| Compound | Space group | Case | Method | Remark | Result | observed |
|---|---|---|---|---|---|---|
| monoclinic ordered Mg0.625Zn0.375O | P2/m | Ag substituting for Mg (site 3 of 3), 1 of 10 replaced | DFT-r2SCAN | - | lattice constant a 5.250 Å; lattice constant b 3.002 Å; lattice constant c 9.963 Å; mean distance from the doped site to its 6 nearest neighbours 2.247 Å; change in volume per atom 2.465 % | - |
| MgYAl | P31m | Sn substituting for Al (next to 3 Mg and 6 Y), 1 in 9 | DFT-r2SCAN | - | lattice constant a 7.384 Å; lattice constant c 4.552 Å; mean distance from the doped site to its 9 nearest neighbours 3.105 Å; change in volume per atom 0.649 % | - |
| Ba2MgPd4In3 | C222 | La substituting for Ba, 1 in 6 | DFT-r2SCAN | - | lattice constant a 6.726 Å; lattice constant b 6.762 Å; lattice constant c 10.67 Å; mean distance from the doped site to its 18 nearest neighbours 3.609 Å; change in volume per atom -1.192 % | - |
| cubic VCr4Al | F-43m | Mn substituting for Cr, 1 of 16 replaced | DFT-r2SCAN | - | lattice constant a 6.666 Å; mean distance from the doped site to its 6 nearest neighbours 2.352 Å; change in volume per atom -0.413 % | - |
| rhombohedral In3GaP2As2 | R3m | N substituting for P (site 4 of 4), 1 of 12 replaced | DFT-r2SCAN | - | lattice constant a 4.139 Å; lattice constant c 81.40 Å; mean distance from the doped site to its 4 nearest neighbours 2.239 Å; change in volume per atom -2.031 % | - |
| monoclinic Ga2S3 | Cc | Au substituting for Ga (site 1 of 2), 1 of 24 replaced | DFT-HSE06 | - | lattice constant a 11.42 Å; lattice constant b 6.502 Å; lattice constant c 7.058 Å; mean distance from the doped site to its 4 nearest neighbours 2.487 Å; change in volume per atom 0.553 % | - |
| CsVMo2O8 | P-3m1 | - | DFT-r2SCAN | - | lattice constant a 5.703 Å; lattice constant c 8.006 Å; density 3.709 g/cm³; mean distance to the nearest neighbour 1.904 Å; shortest distance between two atoms 1.726 Å | a = 5.662, c = 7.976 Å (diffraction) |
| rhombohedral MgPd5 | R32 | Ag substituting for Pd (next to 2 Mg and 10 Pd), 1 of 20 replaced | DFT-r2SCAN | - | lattice constant a 4.817 Å; lattice constant c 13.67 Å; mean distance from the doped site to its 12 nearest neighbours 2.800 Å; change in volume per atom 0.653 % | - |
| triclinic Zn6S5Se | P1 | - | DFT-r2SCAN | - | lattice constant a 3.839 Å; lattice constant b 3.839 Å; lattice constant c 19.00 Å | - |
| Ca3Mn2O7 | Cmc21 | F substituting for O (site 3 of 4), 1 in 28 | DFT-r2SCAN | not the ground state | lattice constant a 19.21 Å; lattice constant b 5.284 Å; lattice constant c 5.288 Å; mean distance from the doped site to its 2 nearest neighbours 1.999 Å; change in volume per atom 1.097 % | - |
| Ga6PSb5 | Pmm2 | - | DFT-r2SCAN | - | lattice constant a 4.261 Å; lattice constant b 12.80 Å; lattice constant c 5.993 Å | - |
| Li2NiO6I | R3 | Cu substituting for Ni, 1 in 4 | DFT-r2SCAN | - | lattice constant a 5.000 Å; lattice constant c 13.17 Å; mean distance from the doped site to its 6 nearest neighbours 1.988 Å; change in volume per atom 0.348 % | - |
| CrN | I4/m | - | DFT-r2SCAN | - | lattice constant a 7.517 Å | - |
| monoclinic K2NaInAs2 | C2/c | - | DFT-r2SCAN | - | lattice constant a 9.586 Å; lattice constant b 15.31 Å; lattice constant c 6.771 Å | - |
| α-TiAu | - | In substituting for Ti, 1 of 16 replaced | DFT-r2SCAN | - | lattice constant a 3.339 Å; lattice constant c 6.095 Å; mean distance from the doped site to its 14 nearest neighbours 3.028 Å; change in volume per atom 0.944 % | - |
| In6GaBi2 | - | (001) film, about 8 Å thick (on the ordered crystal's own axes) | DFT-PBEsol | - | lattice constant a 5.440 Å; lattice constant b 11.06 Å; mean distance to the nearest neighbour 3.093 Å; height between the outermost atoms 5.257 Å | - |